First-principles data

Compound & Symmetry & Case & Functional & Result & measured \\
\hline
PtPd3 & Cmmm & - & PET-OMat-S (machine-learned potential) & bulk modulus K 185 GPa & - \\
Ba4CuAuBi2 & P4/mmm & - & rSCAN & formation enthalpy -0.8 eV/atom & - \\
monoclinic RuInO$_4$ & P2$_1$/c & - & mTASK & electronic density of states near the Fermi level (within about 0.4 eV) 0.138 states/eV per atom; near-E$_F$ spin polarization 76.49 %; max. atomic spin moment m$_s$ 2.184 μ_B & - \\
L12 Ag$_3$In & - & [111] axis strained uniaxially by +1.2% & GGA-PBEsol & theoretical energy gap 0.0 eV & - \\
monoclinic Ag$_2$ZnSnSe$_3$Te & Cm & - & LDA & volume per atom 27 Å³ per atom & - \\
Al8P5As3 & Amm2 & Amm2 order with 54% unlike pairs & r²SCAN & configurational energy relative to the ordered Amm2 structure containing 38% unlike pairs 0.295 meV/atom & - \\
tetragonal bismuth monotelluride (BiTe) & P4/mmm & - & PET-OMAD-S (machine-learned potential) & volume per atom 32 Å³ per atom & BiTe (P-3m1): volume 33.89 Å³/atom (diffraction) \\
pyrochlore-type scandium disilicate & - & +6.75% shear deformation between [001] and [110] & SCAN & theoretical energy gap 4.1 eV & - \\